Calculated properties

MnCrO4 (space group P2/c) was studied in r2SCAN+U, where its volume per atom equals 9.3 Å3/atom. Measurements on MnCrO4 (Cmcm) find a volume of 12.84 Å³/atom (298 K, diffraction).